(0 0 1)-oriented Ba$_{8}$AuIn$_{2}$ surface (C2/m, no. 12), 22.7 Å slab by GAM => density of electronic states g(E) within roughly 0.2 eV on either side of the Fermi level 1.322 states/eV per atom
(1 0 0)-oriented gallium monoarsenide surface (P4$_{2}$/mnm, no. 136), 6.9 Å slab by HSE06 => E$_{vac}$ − E$_{CBM}$ 4.0 eV; vs experimental value: GaAs (F-43m): electron affinity = 4 eV (single crystal, (100) face, photoemission yield spectroscopy)
B20 cobalt monosilicide, In incorporated on the Co sublattice, 1/16 substitution by PBEsol+U => calculated HOMO-LUMO energy gap ΔE$_{HL}$ 0.000 eV
MgBe2S3 (Cc), (010) surface, 10.9 Å film by r2SCAN => VBM depth below vacuum 6.4 eV
Pb$_{4}$Sn$_{4}$Se$_{2}$SbTe$_{5}$ (Cm, no. 8), near configuration by r²SCAN+rVV10 => pair interaction energy E$_{int}$ (negative values indicate attraction) -0.004 eV
WMoS$_{3}$Se (C2/m, no. 12), atomically thin sheet, 1 layer thick by r²SCAN+D3(BJ) => CBM effective mass 0.40 m0
Hf$_{2}$Zr$_{3}$Se$_{10}$ (C2/m, no. 12), atomically thin sheet, 2 monolayers by rVV10 => cleaving energy 0.4 J m⁻²
(1 0 0)-oriented In$_{2}$PAs surface (Pca2$_{1}$, no. 29), 10.9 Å slab by HISS (remark: doubtful: it includes the strain energy of another functional's geometry) => γ$_{surf}$ 0.5 J m⁻²
hafnium germanate (I4$_{1}$/amd, no. 141) by mBEEF => calculated E$_{g}$ 5.1 eV
HfS (I41md) by r2SCAN => volume per atom 17 Å³ per atom
LaCu$_{3}$S$_{3}$ (R$\bar{3}$, no. 148), Bi incorporated on the S sublattice, 1/12 substitution by HSE06 => substitutional energy 3.4 eV
BaCo$_{2}$Ga$_{3}$ (Cmcm, no. 63), neutral Ga vacancy (7-fold site), 24-atom cell, chemical potentials of the pure elements by PBEsol => ΔE$_{f}$ 2.7 eV
VSnS$_{3}$Se (Ima2, no. 46), Cl incorporated on the Se sublattice, dopant: Cl, 25% by r2SCAN => cell parameter a 7.618 Å, b lattice parameter 10.32 Å, lattice constant c 6.845 Å, average distance from the dopant site to its 4 nearest neighbors 2.835 Å, volumetric strain based on volume per atom 0.634 %
Pb$_{4}$Cd$_{3}$Te$_{2}$SSe$_{4}$ (Cm, no. 8) by PBEsol => volume per atom 27 Å³ per atom
WRh2Co (Ama2) by BEEF-vdW => calculated E$_{g}$ 0.0 eV
(0 1 0)-oriented AgGe$_{2}$As$_{3}$ surface (Cc, no. 9), 12.2 Å slab by r2SCAN => γ$_{surf}$ 0.6 J m⁻²
(1 1 0)-oriented TiCrIrZn surface (F$\bar{4}$3m, no. 216), 10.7 Å slab by TM => magnetic moment per atom 0.7 μB per atom
LaYIrGa (Amm2), (010) surface, 4.2 Å film by HISS => workfunction 2.2 eV
ZrPtSSe$_{3}$ (Pm, no. 6), atomically thin sheet, 2 monolayers by MS1 (remark: doubtful) => VBM depth below vacuum 5.4 eV
Ba2Pd3AgSb4 (P-4m2), neutral Sb vacancy (site 1 of 3), 30-atom cell by optB88-vdW => density of electronic states g(E) within roughly 0.4 eV on either side of the Fermi level 0.466 states/eV per atom
ScAg$_{2}$In (Fm$\bar{3}$m, no. 225), neutral Ag vacancy, 64-atom supercell by HSE06 (remark: doubtful) => density of electronic states g(E) within roughly 0.4 eV on either side of the Fermi level 0.375 states/eV per atom
Nb$_{2}$TiMoC$_{4}$ (I$\bar{4}$m2, no. 119), neutral Nb on the Ti site, 32-atom cell, chemical potentials of the pure elements by r²SCAN+SOC => ΔE$_{f}$ 0.9 eV
Mg$_{2}$CuGaSe$_{4}$ (I$\bar{4}$2m, no. 121), As incorporated on the Se sublattice, 1/20 substitution by PBEsol (remark: doubtful: the moment doesn't fit the electron count, so bands are partly filled on this k-mesh) => total magnetization of the cell 0.791 μ_B, largest single-site spin moment (m$_{max}$) 0.155 μ_B
B20 manganese silicide (P2$_{1}$3, no. 198) by r2SCAN => magnetic moment per atom 1.0 μB per atom; vs experimental value: saturation moment per atom = 0.2 μB (cubic B20, single crystal, SQUID magnetometry)
RbCrSe$_{2}$ (R3m, no. 160), neutral Se vacancy (site 1 of 2), 28-atom supercell by r2SCAN => average outward displacement of the defect's nearest neighbors 0.170 Å, maximum atomic displacement in the host lattice 0.170 Å
Li$_{3}$PTe$_{2}$Se$_{2}$ (Pc, no. 7) by PBEsol => ⟨d$_{NN}$⟩ for Se 2.226 Å, ⟨d$_{NN}$⟩ for Te 2.456 Å
Mg2La3In (C2/m), Cd substituting for In, 1 in 4 by HSE06 => substitutional energy 0.6 eV
MgVGe (P4/nmm), (100) surface, 7.6 Å film by PBEsol => mean nearest-neighbour distance 2.562 Å, film thickness (nucleus to nucleus) 5.889 Å, minimum distance between any two atoms 2.449 Å
(11$\bar{2}$0)-oriented Pb$_{2}$STe surface (R3m, no. 160), 12.8 Å slab by HSE06 => γ$_{surf}$ 0.2 J m⁻²
Nb$_{3}$Al$_{2}$C (P4$_{1}$32, no. 213) by PET-OMat-S (machine-learned potential) => formation energy per atom -0.5 eV per atom
La3Pd3Ag3Al5Ga (P2), far pair by PET-OMat-S (machine-learned potential) => pair interaction energy E$_{int}$ (negative values indicate attraction) -0.077 eV
Ge$_{3}$Si$_{5}$ (P$\bar{4}$m2, no. 115), Sn incorporated on the Si sublattice (next to 2 Ge and 2 Si), 1/20 substitution by PET-OMat-S (machine-learned potential) => substitutional energy 0.4 eV